r2SCAN run on tetragonal ordered Mg₀.₇₅Zn₀.₂₅Se [I4̄2m, #121] finished: volume = 25 Å^3/atom
r2SCAN run on IrO2 [P42/mnm], Ru substituting for Ir, 1 in 8 finished: mean density of states in a window of roughly ±0.4 eV centred on E_F = 0.471 states/eV per atom
r2SCAN run on MnP-type IrSi [Pnma, #62] finished: heat of formation = -0.7 eV per atom [experimental value: formation enthalpy = -128 kJ/mol (298 K)]
PBEsol run on cubic Li₂PtH₆ [Fm3̄m, #225], (111) facet, slab thickness = 7.6 Å finished: CBM depth below vacuum = 2.9 eV
mBEEF run on trigonal WMoCuAl₉ [P312, #149] finished: mean density of states in a window of roughly ±0.4 eV centred on E_F = 0.453 states/eV per atom
PBEsol run on tetragonal Cu₂InFeSe₄ [I4̄2m, #121], (100) facet, slab thickness = 5.6 Å finished: mean density of states in a window of roughly ±0.2 eV centred on E_F = 0.449 states/eV per atom, DOS spin polarization near E_F = 86.16 %, largest local spin magnetic moment μ_spin = 2.549 Bohr magnetons
HSE06 run on monoclinic PtNi₂Ag₃O₆ [C2/m, #12], (010) facet, slab thickness = 13.5 Å finished: mean density of states in a window of roughly ±0.2 eV centred on E_F = 0.201 states/eV per atom, DOS spin polarization near E_F = 82.42 %, largest local spin magnetic moment μ_spin = 1.617 Bohr magnetons
PBEsol run on tetragonal Ni₁₅Sn₄Sb [P4/mmm, #123], Bi replacing Sn (site 1 of 2), x_Bi = 25% (remark: doubtful: the average over energy may be far from the value at the Fermi level itself, and can even change the other way) finished: mean density of states in a window of roughly ±0.4 eV centred on E_F = 0.655 states/eV per atom
revTPSS run on scheelite-type CaMoO₄ finished: computed min. direct gap = 3.530 eV [experimental value: band gap = 3.79 eV (tetragonal scheelite, powder, UV-vis diffuse reflectance)]
PET-OMat-S (machine-learned potential) run on RhZn2Ga [P63/mmc] finished: volume = 16 Å^3/atom
HSE06 run on ZrPd3Ge2 [Pmc21], Bi substituting for Ge (next to 8 Pd and 1 Zr), 1 in 8 finished: mean density of states in a window of roughly ±0.4 eV centred on E_F = 0.371 states/eV per atom
r2SCAN run on monoclinic FeTa₂S₆ [C2/m, #12], two-dimensional (2D) nanosheet, 2-layer-thick film finished: mean density of states in a window of roughly ±0.2 eV centred on E_F = 0.160 states/eV per atom, DOS spin polarization near E_F = -16.01 %, largest local spin magnetic moment μ_spin = 2.488 Bohr magnetons